compound	space group	case	measured	method	remark	cell volume per atom [Å³ per atom]
SrSc2O4	Ama2	-	-	r²SCAN	-	17.0
AgAlS2	R-3m	-	AgAlS2 (P3m1): volume 18.14 Å³/atom (diffraction)	PBEsol+D3	-	19.0
VWN	Imma	-	-	LDA	-	10.9
CaPdRhP2	I-4m2	-	-	GGA-PBEsol	-	15.7
SrCa2F6	P-31m	biaxially strained by +1.6% in the (0001) plane	-	WC	-	16.7
TiNbGaAl	Pmmm	biaxially strained by +2% in the (100) plane	-	PET-OMat-S (machine-learned potential)	-	16.5
Sr6SiGeO2	Imm2	at p = 1 GPa	-	PET-OMAD-S (machine-learned potential)	-	24.4
TiIrRhPt	Pmmm	-	-	r²SCAN	-	14.4
HfTi4S10	C2/m	biaxially strained by -1.6% in the (001) plane	-	rVV10	-	19.9
InAlPb2	P4/mmm	-	-	GGA-PBEsol	-	26.2
CaPdSb2O6	R3	-	-	MACE-MPA-0 (machine-learned potential)	-	15.2
SnSi7	Cmm2	-	-	GFN1-xTB (tight binding)	-	24.3
YAg2Zn2	I4/mmm	biaxially strained by -1.2% in the (110) plane	-	PET-OMat-S (machine-learned potential)	-	19.5
TiNb3CN3	Pm-3m	-	-	HSE06	-	10.4
C6N6O3	P63/m	-	-	HSE06+D3(BJ)	-	13.5
K2HgSnSe4	I-42m	+1.5% biaxial strain in the (001) plane	unstrained K2HgSnSe4 (I-42m): volume 28.27 Å³/atom (diffraction)	PBEsol+D3(BJ)	-	26.4
Mn2AlB2 MAB phase	-	biaxially strained by +1% in the (001) plane	unstrained Mn2AlB2 (Cmmm): volume 9.35 Å³/atom (diffraction)	HSEsol	-	8.8
YIn2AlN4	Pm	-	-	SCAN	-	14.6
Mg2CdZn2Te5	R3m	-	-	PET-OMat-S (machine-learned potential)	-	32.9
Mg2Cd3SSe4	R3m	biaxially strained by +1.5% in the (0001) plane	-	r²SCAN	-	27.5
Ca4BiTe2Br	I4/mmm	at p = 1 GPa	-	PBEsol0	-	30.5
Cd5SSe3Te	R3m	-	-	Stillinger-Weber (force field)	-	28.2
MgZnO2	I41/amd	ε_[001] = -0.8%, uniaxial	-	r²SCAN	-	9.5
TiVMo2O6	R3	biaxially strained by +1.2% in the (0001) plane	-	GGA-PBEsol	doubtful: it relaxed to a cell whose proportions differ from the given one's by over 8%	10.3
MgCdSe2	P-4m2	-	-	vdW-DF-C09	-	27.6
Pb2O3	P21/c	-	volume 15.28 Å³/atom (diffraction)	GGA-PBEsol	-	15.4
Ba2CuO3	Immm	-	-	r²SCAN	-	17.0
ZnNi2Cu3	P6/mmm	-	-	HSE06	-	12.9
ScSi2	Cmcm	-	ScSi2 (P6/mmm): volume 15.02 Å³/atom (diffraction)	GGA-PBEsol	-	16.2
Rh3P3I4Cl2	Cm	-	-	HSE06+D3(BJ)	-	22.9
ZrO2	P42/nmc	ε_[001] = +1%, uniaxial	unstrained ZrO2 (P42/nmc): volume 11.13 Å³/atom (diffraction)	LDA	-	10.9
Ba2ZnAl	R3m	-	-	HSE06	-	42.6